Simulation summary

ordered Cd0.75Hg0.25S0.25Te0.75 (P3m1, No. 156) by SOGGA11 => V/N 36 Å³ per atom
SrMg3Si2 (Pn-3m) by r2SCAN => highest Γ-point phonon frequency of the simulation cell 322.8 cm⁻¹, mixing energy relative to Mg2Si and Sr2Si in the Fm-3m structure 200.1 meV atom⁻¹
ordered Ga0.25Al0.75As0.5P0.25Sb0.25 (Pm, No. 6) by LAK => hole effective mass (harmonic mean over directions) 0.259 m₀, mixing energy relative to GaAl3As3Sb and GaAl3P3Sb in the Amm2 structure 2.072 meV atom⁻¹
Hf2C (P-3m1), on the lattice of Ta2C by PBEsol (remark: without LO-TO splitting) => highest-frequency Γ mode without LO–TO splitting 649 cm⁻¹
Hf2SnAs3 (P-4m2, No. 115), on the lattice of Hf2GeAs3 by r2SCAN => mean density of states in a window of roughly ±0.2 eV centred on EF 0.240 states/eV per atom, ħω_p (directional average) 4.206 eV, Drude ħω_p (ab-plane component) 4.937 eV, c-axis Drude plasma frequency 2.080 eV, ρ0λ averaged over transport directions 22.40 10⁻¹⁶ Ω m², basal-plane ρλ 17.73 10⁻¹⁶ Ω m²
wolframite-type MgMoO4 (P2/c), -3.6% biaxial strain in the (001) plane, other dimensions held by r2SCAN+rVV10 => E(ε) − E(0) 32.16 meV atom⁻¹, average in-plane stress (σxx + σyy)/2 (tensile > 0) -14.56 GPa
NaYS2 (R-3m, No. 166) by PBEsol => V/N 22 Å³ per atom; vs experimental value: volume = 22.49 Å³/atom (302 K, diffraction)
Ge3STe2 (Cm, No. 8) by r2SCAN => computed electronic band gap 0.6 eV
ordered Hf0.5Zr0.5O2 (I41/a, No. 88) by TM => mixing energy relative to HfO2 and ZrO2 in the P42/nmc structure 0.960 meV atom⁻¹
Ag3P11 (Cm, No. 8) by PET-OMat-S (machine-learned potential) => ΔHf 0.0 eV/atom
ordered TlCd0.5Zn0.5F3 (P4/mmm, No. 123), +2.4% biaxial strain in the (001) plane, other dimensions held by r2SCAN (remark: without LO-TO splitting) => highest-frequency Γ mode without LO–TO splitting 454 cm⁻¹
LaPt2Zn2 (P4/mmm, No. 123) by PBEsol => product of resistivity and electron mean free path along the c direction 22.37 10⁻¹⁶ Ω m²